* RuOS [#31]: PBEsol lowest optical phonon at the zone centre (negative if imaginary) 188.9 cm⁻¹, mean electronic relative permittivity 13.21, long-wavelength refractive index (mean over directions) 3.634
* α-quartz SiO2 [P3121], +1% biaxial strain in the (0001) plane: non-SCC DFTB (tight binding) volume 12.5 Å³/atom [experiment: unstrained SiO2 (P3221): volume = 13.03 Å³/atom (diffraction)]
* ordered Ta5Ge1.5Si1.5 [#42], +1.6% uniaxial strain along [100]: PBE longest distance from Ge to its first shell of neighbours 2.718 Å, mean transverse strain -0.445 %
* Ge5C7 [#8], -2.25% biaxial strain in the (010) plane: r2SCAN longest distance from C to its first shell of neighbours 2.209 Å, strain normal to the (010) plane 0.903 %
* Nb3TiO8 [C2/m], -1.5% biaxial strain in the (001) plane: PBE density of states within about 0.4 eV of the Fermi level 0.514 states/eV per atom, spin polarisation near the Fermi level 2.38 %, energy relative to the unstrained cell 4.251 meV/atom, mean in-plane stress, positive in tension -3.634 GPa
* B2 AuZn, at 8 GPa: PET-OMat-S (machine-learned potential) volume 15.2 Å³/atom [experiment: AuZn (Pm-3m) at ambient pressure: volume = 15.58 Å³/atom (diffraction)]
* Ni2PClBr2, two-dimensional crystal, -1.5% uniaxial strain in its plane, at right angles to a shortest lattice vector: PBEsol (remark: doubtful) energy relative to the unstrained cell 1.492 meV/atom
* YScAlN3 [#156]: PBE bulk modulus 190 GPa